Simulation summary

* AlB3N2As2 (space group R3m): PET-OMat-S (machine-learned potential) (remark: without LO-TO splitting) highest Γ-point phonon frequency 902 1/cm
* ordered RuGe0.25Si0.75 (space group R3), +2% equibiaxial strain in (0001): r²SCAN (remark: without LO-TO splitting) highest Γ-point phonon frequency 416 1/cm
* strontium magnesium tungstate (space group I4/m), +2% equibiaxial strain in (001): r²SCAN (remark: without LO-TO splitting) highest Γ-point phonon frequency 844 1/cm [lab value: unstrained Sr2MgWO6 (I4/m): highest zone-centre phonon = 857 cm⁻¹ (powder, Raman)]
* MoP (space group P-6m2), +1.2% biaxial strain in the (0001) plane: SevenNet-l3i5 (machine-learned potential) (remark: without LO-TO splitting) highest Γ-point phonon frequency 367 1/cm [lab value: unstrained MoP (P-6m2): highest zone-centre phonon = 409 cm⁻¹ (single crystal, Raman at room temperature)]
* Ga2AlN3 (space group P3m1), +4.5% equibiaxial strain in (0001): MACE-MPA-0+D3(BJ) (machine-learned potential) (remark: without LO-TO splitting) highest Γ-point phonon frequency 722 1/cm
* In2GaP3 (space group I-4m2), -1% biaxial strain in the (110) plane: PET-MAD-S 1.6 (machine-learned potential) (remark: without LO-TO splitting) highest Γ-point phonon frequency 347 1/cm
* TaWC2 (space group P4/mmm), -1.5% equibiaxial strain in (001): PBEsol (remark: without LO-TO splitting) highest Γ-point phonon frequency 652 1/cm
* TiPt3Al2 (space group P-3m1): PET-OMat-S (machine-learned potential) (remark: without LO-TO splitting) highest Γ-point phonon frequency 314 1/cm
* half-Heusler yttrium palladium bismuthide: PBEsol (remark: without LO-TO splitting) highest Γ-point phonon frequency 163 1/cm
* LuSc3Ga2Al2O12 (space group R3): SevenNet-0 (machine-learned potential) (remark: without LO-TO splitting) highest Γ-point phonon frequency 687 1/cm
* Ti3Al (space group P63/mmc), +1.2% shear strain between [0001] and [1-100]: r²SCAN (remark: without LO-TO splitting) highest Γ-point phonon frequency 323 1/cm
* TaW (space group Cmme): EAM (force field) (remark: without LO-TO splitting) highest Γ-point phonon frequency 208 1/cm
* SiGe (space group R-3m), -1.5% biaxial strain in the (11-20) plane: GFN1-xTB (tight binding) (remark: without LO-TO splitting) highest Γ-point phonon frequency 412 1/cm [lab value: Si0.5Ge0.5 (diamond-type random alloy, Fd-3m): highest zone-centre phonon = 490 cm⁻¹ (film, 300 K, Raman scattering)]
* PbCdSe2 (space group R-3m): LDA (remark: without LO-TO splitting) highest Γ-point phonon frequency 160 1/cm
* half-Heusler titanium cobalt antimonide (space group F-43m), +1.2% uniaxial deformation along [110]: PBEsol (remark: without LO-TO splitting) highest Γ-point phonon frequency 264 1/cm [lab value: unstrained TiCoSb (half-Heusler, F-43m): highest zone-centre phonon = 264 cm⁻¹ (300 K, Raman spectroscopy)]
* epsilon-indium monoselenide: r2SCAN+rVV10 (remark: without LO-TO splitting) highest Γ-point phonon frequency 229 1/cm [lab value: highest zone-centre phonon = 226 cm⁻¹ (Raman scattering)]
* Zn7S5Se2 (space group I-4m2): Stillinger-Weber (force field) (remark: without LO-TO splitting) highest Γ-point phonon frequency 464 1/cm
* HfWO4 (space group I-4m2): CHGNet 0.3.0 (machine-learned potential) (remark: doubtful: it relaxed to a cell whose proportions differ from the given one's by over 8%; without LO-TO splitting) highest Γ-point phonon frequency 496 1/cm
* 1T-titanium diselenide, under 3 GPa: rev-vdW-DF2 (remark: without LO-TO splitting) highest Γ-point phonon frequency 316 1/cm
* Si5Ge3 (space group P-43m), at 1 GPa: PBE+D2 (remark: without LO-TO splitting) highest Γ-point phonon frequency 485 1/cm
* ordered MgSe0.4Te0.6 (space group I-4m2): PET-OMAD-S+D3(BJ) (machine-learned potential) (remark: without LO-TO splitting) highest Γ-point phonon frequency 304 1/cm
* Fe7Ru (space group P-6m2): PET-OMat-S (machine-learned potential) (remark: without LO-TO splitting) highest Γ-point phonon frequency 282 1/cm
* GaAlN2 (space group P3m1), -0.8% biaxial strain in the (0001) plane: PET-OMAD-S (machine-learned potential) (remark: without LO-TO splitting) highest Γ-point phonon frequency 697 1/cm
* Cd2SiGeO6 (space group R-3): PET-OMat-S (machine-learned potential) (remark: without LO-TO splitting) highest Γ-point phonon frequency 737 1/cm
* tetragonal WSi2 (space group I4/mmm), -0.75% uniaxial strain along [100]: PBE (remark: without LO-TO splitting) highest Γ-point phonon frequency 434 1/cm [lab value: WSi2 (I4/mmm): highest zone-centre phonon = 450 cm⁻¹ (film, Raman scattering)]
* TiInP2 (space group P4/mmm): rVV10 (remark: without LO-TO splitting) highest Γ-point phonon frequency 287 1/cm
* Cd2SeTe (space group P-4m2): PBE+D4 (remark: without LO-TO splitting) highest Γ-point phonon frequency 171 1/cm
* rock-salt germanium monosulfide, under 5 GPa: PET-OMAD-S (machine-learned potential) (remark: without LO-TO splitting) highest Γ-point phonon frequency 56 1/cm
* Mg2SnSiO6 (space group R3): SevenNet-0 (machine-learned potential) (remark: without LO-TO splitting) highest Γ-point phonon frequency 675 1/cm
* ordered Sc0.5Al0.5N (space group Pna2_1): r²SCAN (remark: without LO-TO splitting) highest Γ-point phonon frequency 745 1/cm
* HfNbNi2 (space group P4/mmm), under 6 GPa: PET-OMat-S (machine-learned potential) (remark: without LO-TO splitting) highest Γ-point phonon frequency 211 1/cm
* ordered AlSe0.5S0.5 (space group P-3m1): MACE-MPA-0+D3(BJ) (machine-learned potential) (remark: without LO-TO splitting) highest Γ-point phonon frequency 423 1/cm